DFT results

PtSn4 in Ccce; GGA-PBEsol; electronic density of states near the Fermi level (within about 0.2 eV): 0.343 states/eV per atom
HfAl in P-6m2; GGA-PBE; electronic density of states near the Fermi level (within about 0.2 eV): 1.121 states/eV per atom; avg. Fermi velocity v_F: 3.637 10⁵ m/s
GeSSe in P2/m; PBE+D3(BJ) (remark: doubtful); electronic density of states near the Fermi level (within about 0.2 eV): 0.121 states/eV per atom
hcp Au(0001) slab, film 7.3 angstroms in thickness; DFT-LDA (remark: doubtful); electronic density of states near the Fermi level (within about 0.2 eV): 0.285 states/eV per atom
OsSb2, (100)-oriented slab, thickness ≈ 9 Å, Bi substituted for the outermost Sb; r²SCAN; electronic density of states near the Fermi level (within about 0.2 eV): 0.608 states/eV per atom
CoNiSi2(100) slab in Pmn21, film 4.8 angstroms in thickness; vdW-DF-C09; electronic density of states near the Fermi level (within about 0.2 eV): 0.613 states/eV per atom
Fe3CoPdNi(010) slab in Cm, film 3.6 angstroms in thickness; GGA-PBEsol; electronic density of states near the Fermi level (within about 0.2 eV): 1.203 states/eV per atom; degree of spin polarisation around E_F: -70.69 %; maximum site-projected spin moment: 2.921 Bohr magnetons
ε-FeSi-type NiSi(110) slab, film 9.5 angstroms in thickness; r2SCAN+rVV10; electronic density of states near the Fermi level (within about 0.2 eV): 0.372 states/eV per atom
CuAl2-type Fe2B; optB86b-vdW; electronic density of states near the Fermi level (within about 0.2 eV): 0.839 states/eV per atom; degree of spin polarisation around E_F: -13.19 %; maximum site-projected spin moment: 1.706 Bohr magnetons; vs experimental value: ordered moment 1.9 μB (tetragonal CuAl2-type, for Fe)
B20 PtAl in P213, (001) surface, 9.8 Å film; WC; electronic density of states near the Fermi level (within about 0.2 eV): 0.297 states/eV per atom
TaS2 in R-3m, sheet, 2 layers; DFT-LDA; electronic density of states near the Fermi level (within about 0.2 eV): 0.498 states/eV per atom
B20 MnSi; GGA-PBEsol; electronic density of states near the Fermi level (within about 0.2 eV): 0.680 states/eV per atom; degree of spin polarisation around E_F: -37.10 %; maximum site-projected spin moment: 0.910 Bohr magnetons; vs experimental value: ordered moment 0.4 μB (B20, for Mn, approximate, helical ordered state)